Ni4GeSi (C2/m)
functional: PBEsol
density: 7.380 g/cm³
mean distance to the nearest neighbour: 2.279 Å
lattice constant a: 6.762 Å
lattice constant b: 3.627 Å
lattice constant c: 6.762 Å
β of the conventional cell: 114.4 °

LaY2AlO6 (Pmn21)
functional: r2SCAN
density: 5.246 g/cm³
mean distance to the nearest neighbour: 1.985 Å
lattice constant a: 8.924 Å
lattice constant b: 5.584 Å
lattice constant c: 5.586 Å
mean distance from the Y site to its 6 nearest neighbours: 2.308 Å

ScCa2AsO6 (I4/m)
functional: PBEsol
density: 4.379 g/cm³
mean distance to the nearest neighbour: 1.979 Å
lattice constant a: 5.376 Å
lattice constant c: 7.768 Å
mean distance from the As site to its 6 nearest neighbours: 1.840 Å

BiAs6 (C2/m)
functional: PBEsol
density: 7.306 g/cm³
mean distance to the nearest neighbour: 2.713 Å
lattice constant a: 11.78 Å
lattice constant b: 3.908 Å
lattice constant c: 8.393 Å
β of the conventional cell: 129.2 °

fcc Ni
functional: PBE
density: 8.956 g/cm³
mean distance to the nearest neighbour: 2.487 Å
lattice constant a: 3.518 Å
mean distance from the Ni site to its 12 nearest neighbours: 2.487 Å
observed: density 8.9 g/cm³ (cubic, 293 K), a = 3.524 Å (fcc)

ReNbS2Se2 (P3m1)
functional: rev-vdW-DF2
density: 7.073 g/cm³
mean distance to the nearest neighbour: 2.478 Å
lattice constant a: 3.346 Å
lattice constant c: 12.14 Å
mean distance from the Nb site to its 6 nearest neighbours: 2.531 Å

CsCl-type GaIr
functional: PBE
density: 15.20 g/cm³
mean distance to the nearest neighbour: 2.649 Å
lattice constant a: 3.059 Å
mean distance from the Ga site to its 8 nearest neighbours: 2.649 Å
observed: a = 3.004 Å (diffraction)

ordered Zr0.5Ti0.5O (P-6)
functional: PBE
density: 6.028 g/cm³
mean distance to the nearest neighbour: 2.110 Å
lattice constant a: 5.169 Å
lattice constant c: 6.110 Å
mean distance from the Zr site to its first shell of neighbours: 2.203 Å

VTaK2O6 (P4/mmm)
functional: PBE
density: 5.524 g/cm³
mean distance to the nearest neighbour: 2.096 Å
lattice constant a: 3.950 Å
lattice constant c: 7.824 Å
mean distance from the V site to its 6 nearest neighbours: 1.945 Å

Mg2Bi (I4/mmm)
functional: PBE
density: 5.495 g/cm³
mean distance to the nearest neighbour: 3.252 Å
lattice constant a: 3.403 Å
lattice constant c: 13.44 Å
shortest distance from Bi to another atom: 3.324 Å

WHfCN (R3m)
functional: PBEsol
density: 14.80 g/cm³
mean distance to the nearest neighbour: 2.187 Å
lattice constant a: 3.138 Å
lattice constant c: 15.33 Å
mean distance from the W site to its 6 nearest neighbours: 2.200 Å

VTiO4 (I-4m2), initial structure: F222
functional: PBE
density: 3.970 g/cm³
mean distance to the nearest neighbour: 1.929 Å
lattice constant a: 3.771 Å
lattice constant c: 9.576 Å
shortest distance from V to another atom: 1.922 Å